Calculated properties

Crystal; Symmetry; Method; Result; measured
double perovskite Ca2TiSiO6; -; r2SCANh; atomic volume 10 Å3/atom; volume = 10.17 Å³/atom (diffraction)
CsMnSb2; I4/mmm; DFT (r2SCAN); "calculated density 5.08 g/cm^3; energy relative to the most stable decomposition products 49 meV/atom; atomization energy per atom 2.63 eV/atom; D(E_F) 0.40 per eV per atom"; -
NaAgCl2; R-3m, rhombohedral; hybrid DFT (HSE06); calculated lowest direct bandgap 4.22 eV; -
ZrNi3; P63/mmc, hexagonal; DFT (PBE); "calculated density 8.42 g/cm^3; energy relative to the most stable decomposition products 1 meV/atom; atomization energy per atom 5.60 eV/atom; D(E_F) 0.20 per eV per atom"; -
cubic double perovskite strontium aluminum niobate; -; DFT (r2SCAN); magnetization M 0.0 Bohr magnetons per atom; -
Be2I3Br; P21; r2SCAN+rVV10; "calculated density 4.36 g/cm^3; energy relative to the most stable decomposition products 24 meV/atom; atomization energy per atom 3.02 eV/atom"; -
CeNiSi2; Cmcm, orthorhombic; DFT (r2SCAN); atomic volume 17 Å3/atom; -
lithium chloride; P63/mmc, hexagonal; r2SCAN0; atomic volume 16 Å3/atom; LiCl (Fm-3m): volume = 17.00 Å³/atom (diffraction)
rock-salt CaSe; Fm-3m; r2SCAN+rVV10; magnetization M 0.0 Bohr magnetons per atom; -
Lu2CI2; P-4m2; hybrid DFT (HSE06); calculated band gap 0.0 eV; -
BaYO(BO3); P-6m2, hexagonal; DFT (r2SCAN); atomic volume 14 Å3/atom; -
ThBC8; P-1; r2SCAN+rVV10; "calculated density 5.35 g/cm^3; energy relative to the most stable decomposition products 140 meV/atom; atomization energy per atom 7.49 eV/atom; D(E_F) 0.20 per eV per atom"; -